Computed values

Crystal	Space group	Case	Method	Remark	Result	expt.
NaH6PO6	P212121	at 7.5 GPa	r²SCAN	doubtful: two programs disagree under PBEsol	c lattice constant 11.18 Å	NaH6PO6 (P212121): a = 6.606, b = 7.275, c = 11.384 Å (diffraction, on the paper's own axes)
TiSn2PtS8	Cm	at 4 GPa	LDA	-	calculated band-gap energy 0.0 eV	-
Cd<sub>3</sub>Mg<sub>2</sub>Se<sub>4</sub>Te	Imm2	-	LDA	-	formation energy per atom -0.8 eV atom⁻¹	-
MgZnSnO<sub>4</sub>	Cm	-	WC	doubtful: it includes the strain energy of another functional's geometry	formation energy per atom -1.9 eV atom⁻¹	-
HRhS<sub>2</sub>	Pmn2<sub>1</sub>	-	rev-vdW-DF2	-	formation energy per atom -0.4 eV atom⁻¹	-
Li2CaPbCl6	R3	+3% uniaxial strain along [0001], other dimensions held	PBEsol	-	strain energy 1.671 meV/atom; uniaxial stress (tension positive) 0.914 GPa	-
CsTlMg<sub>2</sub>Sb<sub>2</sub>	P-3m1	-	MACE-MPA-0 (machine-learned potential)	-	average volume per atom 35 Å3/atom	-
BiSbO<sub>4</sub>	I4<sub>1</sub>/amd	-	PBEsol	-	min. optical phonon freq. at Γ (imag. as negative) 28.46 1/cm; average electronic part of the relative permittivity 5.641; n<sub>avg</sub> (long-wavelength limit, mean over directions) 2.375; optical anisotropy Δn (n<sub>e</sub> − n<sub>o</sub>) 0.106	-
CoPd<sub>7</sub>	Fm-3m	-	r²SCAN	doubtful	magnetic moment per atom 0.6 μB/atom	-
In<sub>2</sub>AlBSb<sub>4</sub>	Amm2	-	r²SCAN	-	formation energy per atom 0.1 eV atom⁻¹	-
SmScSi	I4/mmm	-	PBEsol	-	average DOS within approximately ±0.2 eV of the Fermi level 4.101 states/eV per atom; spin polarisation in the vicinity of the Fermi level 91.17 %; maximum spin magnetic moment on a single atom 5.472 Bohr magnetons	-
CoNi	P4/nmm	-	LDA	-	formation energy per atom 0.0 eV atom⁻¹	-
K<sub>2</sub>ThCu<sub>2</sub>S<sub>4</sub>	C2/m	-	PBEsol	-	conduction-band effective mass 0.77 m₀	-
HfZrO<sub>4</sub>	P4/nmm	-	PBEsol	-	calculated band-gap energy 3.4 eV	-
Ni3Pb	Pm-3m	on the lattice of Pd3Pb	PBEsol	-	magnetic moment per atom 0.0 μB/atom	-
Nb<sub>5</sub>WMo<sub>4</sub>	P4/mmm	-	HSE06	-	average volume per atom 16 Å3/atom	-